Computed values

Calculations on monoclinic AgCuLa<sub>2</sub>Ca<sub>2</sub>P<sub>4</sub> (Cm) with r2SCAN meta-GGA yield an E<sub>f</sub> of -1.19 eV atom⁻¹.
Calculations on GeS2 (P3121) with HISS yield a cell volume per atom of 22.9 Å3/atom. When GeS2 (I-42d) is measured, the volume is 22.88 Å³/atom (diffraction).
Calculations on trigonal WVNb (P-3m1) (strained +5.4% in shear between [0001] and [1-100]) with BEEF-vdW yield a calculated bandgap energy of 0.00 eV.
Calculations on trigonal V<sub>2</sub>ZrBaO<sub>8</sub> (P-3m1) with BEEF-vdW (remark: without LO-TO splitting) yield a highest-frequency Γ mode without LO–TO splitting of 936 cm^-1.
Calculations on monoclinic Sn<sub>2</sub>CdFeSbAs<sub>3</sub> (Cm) with r2SCAN meta-GGA (remark: not the ground state) yield a magnetic moment per atom of 0.49 Bohr magnetons per atom.
With SCAN, we obtain for hexagonal AlPd<sub>2</sub>Sr (P6<sub>3</sub>/mmc) a cell volume per atom of 21.7 Å3/atom.
Calculations on monoclinic Ba<sub>2</sub>O<sub>2</sub>Te (C2/m) with DFT (PBEsol) yield a cell volume per atom of 25.1 Å3/atom.
Calculations on LaCu2Ge2 (I4/mmm) with r2SCAN meta-GGA yield an out-of-plane (c-axis) ρλ product of 13.51 10⁻¹⁶ Ω m².
With PET-OMat-S (machine-learned potential), we obtain for tetragonal AuInSb<sub>2</sub> (P-4m2) (remark: doubtful: it relaxed to a cell whose proportions differ from the given one's by over 8%) a lowest zone-center optical phonon frequency (negative if imaginary) of 17.23 cm^-1.
Calculations on tetragonal Al<sub>4</sub>InN<sub>3</sub>As<sub>2</sub> (I-4m2) with PET-OMAD-S (machine-learned potential) yield a c<sub>44</sub> of 74.25 GPa, a VRH Poisson's ratio of 0.309, a calculated Vickers hardness (empirical relation) of 8.052 GPa, an aggregate compressional wave velocity V<sub>P</sub> of 6.516 km/s, a shear sound speed (polycrystalline) of 3.427 km/s and a Debye temperature from elastic constants of 461.0 K.
With r2SCAN meta-GGA, we obtain for GaAlSe3 (Cc) (on the lattice of GaAlS3) an average nearest-neighbor distance ⟨d<sub>NN</sub>⟩ of 2.325 Å and an avg. 1NN shell distance (Se site) of 2.365 Å.
Calculations on orthorhombic LiCsI<sub>2</sub> (Immm) with AM05 yield a calculated bandgap energy of 3.85 eV.
Calculations on Cs4LiI5 (R-3m) with DFT-LDA yield a calculated direct band gap of 3.313 eV.
With r2SCAN meta-GGA, we obtain for orthorhombic AlLaO<sub>3</sub> (Imma) an ε(0) of 26.8. In the lab, AlLaO3 (phase not stated) shows a static permittivity of 24.
With DFT (PBEsol), we obtain for Ti2WC2Si (P63mc) an E<sub>f</sub> of -0.69 eV atom⁻¹.
With HSE06 hybrid DFT, we obtain for orthorhombic Al<sub>2</sub>PtRh (Cmmm) a N(E) within ~0.2 eV of E<sub>F</sub> of 0.237 states/eV per atom and an avg. Fermi velocity v<sub>F</sub> of 9.448 10⁵ m/s.
With r2SCAN-L, we obtain for monoclinic Bi<sub>3</sub>AuO<sub>6</sub> (P2/m) a cell volume per atom of 15.6 Å3/atom.
Calculations on BaPb2F6 (Immm) (at 7.5 GPa) with r2SCAN0 yield a calculated bandgap energy of 6.63 eV.
Calculations on tetragonal K<sub>2</sub>CsSbO<sub>4</sub> (I-42m) (5 GPa) with r2SCAN meta-GGA yield a lowest zone-center optical phonon frequency (negative if imaginary) of 72.87 cm^-1, a one-third of the trace of the high-frequency dielectric tensor of 2.827, an isotropically averaged refractive index n(λ → ∞) of 1.681 and an optical anisotropy Δn (n<sub>e</sub> − n<sub>o</sub>) of -0.010.
With DFT (PBEsol), we obtain for orthorhombic Pt<sub>3</sub>Ti<sub>3</sub>GeSi<sub>2</sub> (Imm2) a cell volume per atom of 16.8 Å3/atom.
Calculations on MgCdSi2S6 (R3) with MACE-MPA-0 (machine-learned potential) yield a cell volume per atom of 18.7 Å3/atom.
With r2SCAN meta-GGA, we obtain for monoclinic PdCsI<sub>3</sub> (C2/m) a hole conductivity effective mass (directional harmonic mean) of 1.627 m₀.
With r2SCAN meta-GGA, we obtain for orthorhombic Ag<sub>3</sub>ZnPt<sub>4</sub>La<sub>2</sub> (C222) a mean interatomic distance between silver and its 8 nearest neighbouring atoms of 2.805 Å.
With PET-OMAD-S (machine-learned potential), we obtain for tetragonal MoNb<sub>2</sub>Hf (P4/mmm) (strained +3% in shear between [001] and [100]) a strain energy per atom of 1.834 meV atom⁻¹ and a shear stress σ<sub>s</sub> of 1.113 GPa.
With HSE06 hybrid DFT, we obtain for hexagonal GaPtHf (P6<sub>3</sub>/mmc) a bulk modulus B of 160 GPa.
With HSE06 hybrid DFT, we obtain for rhombohedral MgPb<sub>3</sub>S<sub>4</sub> (R-3m) a calculated bandgap energy of 0.83 eV.
With MACE-MPA-0 (machine-learned potential), we obtain for tetragonal IrCrTa<sub>2</sub> (P4/mmm) (16 GPa) a cell volume per atom of 14.5 Å3/atom.
With DFT (PBEsol), we obtain for Zr2TiAu (P4/mmm) (+0.8% biaxial strain in the (100) plane) (remark: doubtful) an avg. Fermi velocity v<sub>F</sub> of 2.538 10⁵ m/s.
With r2SCAN meta-GGA, we obtain for thortveitite-type Sc<sub>2</sub>Ge<sub>2</sub>O<sub>7</sub> (+1.5% (100) biaxial strain) a calculated direct band gap of 5.013 eV.
With r2SCAN meta-GGA, we obtain for hexagonal AlNiZnHf (P6<sub>3</sub>mc) an electrical resistivity at 300 K of 56.7 uOhm cm.
With AK13, we obtain for Cd2Zn2STe3 (Amm2) a one-third of the trace of the high-frequency dielectric tensor of 6.327 and an isotropically averaged refractive index n(λ → ∞) of 2.515.
With r2SCAN meta-GGA, we obtain for VRuP (F-43m) (on the lattice of VRuAs) a calculated direct band gap of 1.363 eV.